optB88-vdW predicts that hexagonal HfB$_2$ has an average volume per atom of 10 Å3/atom. As measured, it has a volume of 9.90 Å³/atom (diffraction).
rev-vdW-DF2 gives Ge2SSe (Pmn21) (-0.5% uniaxial strain along [100]) an average volume per atom of 22 Å3/atom.
MACE-MPA-0 (machine-learned potential) gives SrMg$_2$Bi$_2$ (#164) an average volume per atom of 33 Å3/atom.
GFN1-xTB (tight binding) predicts that GeCSi$_6$ (#6) ((001) in-plane biaxial strain of -1.5%) has an average volume per atom of 19 Å3/atom.